With SevenNet-l3i5 (machine-learned potential), we obtain for Mg₄SSeTe₂ (No. 123) an elastic constant C44 of 28.88 GPa, a Poisson's ratio (Hill average) of 0.270, a longitudinal speed of sound in a polycrystal of 4.593 km/s, a transverse speed of sound in a polycrystal of 2.577 km/s and an elastic Debye temperature of 299.3 K. Calculations on Ni₇Au (No. 123) with EAM (force field) yield an elastic constant C44 of 99.58 GPa. Calculations on fcc hafnium metal with AM05 yield an elastic constant C44 of 69.63 GPa, a Poisson's ratio (Hill average) of 0.305, a longitudinal speed of sound in a polycrystal of 3.553 km/s, a transverse speed of sound in a polycrystal of 1.882 km/s and an elastic Debye temperature of 224.9 K. Experiment gives Hf (P63/mmc) a Poisson's ratio of 0.281 (single crystal, Hill average of measured single-crystal constants), a longitudinal speed of sound of 3.86 km/s (ultrasonic) and a Debye temperature of 252 K (low-temperature value). Experiment gives Hf (hcp, P63/mmc) a transverse speed of sound of 2 km/s. Calculations on ordered Mg₀.₅Zn₀.₅Cl₂ (No. 115) with PET-MAD-S 1.6+D3(BJ) (machine-learned potential) yield an elastic constant C44 of 10.38 GPa and a Poisson's ratio (Hill average) of 0.303. Calculations on ordered AlSe₀.₅S₀.₅ (No. 187) with PET-OMat-S+D3(BJ) (machine-learned potential) yield an elastic constant C44 of 9.33 GPa and a Poisson's ratio (Hill average) of 0.254. Calculations on alpha-Mg3Bi2 (P-3m1) with PBEsol+SOC yield an elastic constant C44 of 15.63 GPa, a Poisson's ratio (Hill average) of 0.338, a longitudinal speed of sound in a polycrystal of 3.073 km/s, a transverse speed of sound in a polycrystal of 1.519 km/s and an elastic Debye temperature of 167.7 K. In experiments on it, the longitudinal speed of sound is 3.12 km/s (polycrystal, resonant ultrasound spectroscopy), the transverse speed of sound is 1.522 km/s (polycrystal, resonant ultrasound spectroscopy) and the Debye temperature is 175 K (single crystal, calorimetric, T^3 term of low-temperature heat capacity). With PET-OMAD-S (machine-learned potential), we obtain for hcp palladium an elastic constant C44 of 28.78 GPa. Calculations on BaSnNb2O6 (P4/mmm) with MACE-MPA-0 (machine-learned potential) yield an elastic constant C44 of 28.46 GPa, a Poisson's ratio (Hill average) of 0.371, a longitudinal speed of sound in a polycrystal of 6.170 km/s, a transverse speed of sound in a polycrystal of 2.791 km/s and an elastic Debye temperature of 387.6 K. Calculations on AlBNAs (No. 187) with PBE+D3(BJ) (remark: doubtful) yield an elastic constant C44 of 10.66 GPa and a Poisson's ratio (Hill average) of 0.245. Calculations on CaMg₄Y (No. 187) with PET-OMat-S (machine-learned potential) yield an elastic constant C44 of 17.04 GPa. With PET-OMat-S+D3(BJ) (machine-learned potential), we obtain for InGa2As3 (P63mc) (on the lattice of InGa2Sb3) an elastic constant C44 of 22.72 GPa, a Poisson's ratio (Hill average) of 0.018, a longitudinal speed of sound in a polycrystal of 3.465 km/s, a transverse speed of sound in a polycrystal of 2.428 km/s and an elastic Debye temperature of 250.1 K. Calculations on face-centered cubic platinum with PBE yield an elastic constant C44 of 60.78 GPa, a Poisson's ratio (Hill average) of 0.402, a longitudinal speed of sound in a polycrystal of 3.903 km/s, a transverse speed of sound in a polycrystal of 1.583 km/s and an elastic Debye temperature of 213.5 K. As measured, it has a C44 of 76.5 GPa (single crystal, 300 K), a Poisson's ratio of 0.38 (polycrystal, 295 K), a longitudinal speed of sound of 3.96 km/s (polycrystal, 293 K), a transverse speed of sound of 1.76 km/s and a Debye temperature of 234 K (0 K).